Simulation summary

We ran r2SCAN meta-GGA on ReO3-type WO3 (remark: doubtful) and found that its hole effective mass (harmonic mean over directions) is 1.654 m₀.
We ran revPBE on orthorhombic GeS (-2.4% isotropic strain within the (100) plane) and found that its hole effective mass (harmonic mean over directions) is 0.324 m₀. Experiment gives unstrained GeS (orthorhombic layered, Pnma) a hole mass of 2.44 m_e (along c, 77 K, ARPES).
We ran DFT (PBEsol) on NaLiS2 (space group P3m1) (remark: doubtful: the differences between the cells may be largely numerical noise or rounding) and found that its hole effective mass (harmonic mean over directions) is 1.291 m₀.
We ran RPBE on Sn3Ge2SiN8 (space group Pm, #6) (uniaxial strain ∥ [100]: +1.5%) (remark: doubtful) and found that its hole effective mass (harmonic mean over directions) is 3.281 m₀.
We ran r2SCAN meta-GGA on SnGeSi2O8 (space group Imm2) (at 5 GPa) and found that its hole effective mass (harmonic mean over directions) is 1.319 m₀.
We ran DFT (PBE) on TaNbV2O10 (space group Pm, #6) ([010]–[100] shear strain: +1.12%) and found that its hole effective mass (harmonic mean over directions) is 2.656 m₀, its energy difference ΔE with respect to the unstrained lattice is 0.250 meV atom⁻¹ and its shear component of the stress tensor is 0.470 GPa.
When AgNCO (space group R3m, #160) is calculated with DFT (PBEsol), the hole effective mass (harmonic mean over directions) is 1.197 m₀.
We ran LAK on an isolated sheet of SnGeSe2 (under an in-plane biaxial strain of +2.4%) and found that its hole effective mass (harmonic mean over directions) is 0.298 m₀.
When KLi2CuO2 (space group I4mm, #107) is calculated with DFT (PBEsol) (remark: doubtful), the hole effective mass (harmonic mean over directions) is 2.286 m₀.
When Sn3SiO8 (space group Cmmm, #65) (+3% isotropic strain within the (100) plane) is calculated with BLYP, the hole effective mass (harmonic mean over directions) is 1.755 m₀.
We ran DFT (PBEsol) on PbZr3O4H6 (space group Fm-3m, #225) (at 12 gigapascals) and found that its hole effective mass (harmonic mean over directions) is 1.014 m₀.
We ran DFT (PBEsol) on an isolated sheet of Bi2InSbS6 and found that its hole effective mass (harmonic mean over directions) is 0.801 m₀.
When GeZr3O8 (space group Pmm2, #25) is calculated with DFT-LDA (remark: doubtful), the hole effective mass (harmonic mean over directions) is 1.918 m₀.
We ran LAK on an isolated sheet of WSeS (+2.25% uniaxial strain along the shortest lattice vector) and found that its hole effective mass (harmonic mean over directions) is 0.411 m₀.
When GaPO4 (space group Pnma, #62) (keeping the InPO4 lattice) is calculated with DFT-LDA (remark: doubtful), the hole effective mass (harmonic mean over directions) is 2.365 m₀.
We ran DFT (PBE) on CsAgCl2 (space group P-3m1, #164) (remark: doubtful) and found that its hole effective mass (harmonic mean over directions) is 1.669 m₀.
When Cs2CuScCl6 (space group P-3m1, #164) (-0.5% isotropic strain within the (11-20) plane) is calculated with DFT (PBEsol) (remark: doubtful), the hole effective mass (harmonic mean over directions) is 5.943 m₀.
We ran WC on HgAg6Cl8 (space group Fm-3m, #225) and found that its hole effective mass (harmonic mean over directions) is 0.663 m₀.
When Zn2GaIn3O8 (space group R-3m) is calculated with DFT (PBEsol) (remark: doubtful), the hole effective mass (harmonic mean over directions) is 1.421 m₀.
When Al6P5As (space group P3m1) is calculated with DFT (PBE), the hole effective mass (harmonic mean over directions) is 0.386 m₀.
We ran DFT (PBEsol) on Cd4SeTe3 (space group P-4m2, #115) and found that its hole effective mass (harmonic mean over directions) is 0.138 m₀, its polycrystalline shear modulus in the Voigt-Reuss-Hill approximation is 14.49 GPa, its aggregate Young's modulus Y (VRH) is 39.17 GPa, its elastic tensor component C11 is 68.54 GPa and its elastic tensor component C12 is 26.85 GPa.
We ran DFT (PBEsol) on Al4PAs2Sb (space group P3m1, #156) and found that its hole effective mass (harmonic mean over directions) is 0.261 m₀.
When Pb2SeTe (space group R-3m) is calculated with DFT (PBEsol) (remark: doubtful), the hole effective mass (harmonic mean over directions) is 0.103 m₀.
When Hf4SnO10 (space group C2/m) is calculated with DFT-LDA (remark: doubtful), the hole effective mass (harmonic mean over directions) is 0.868 m₀.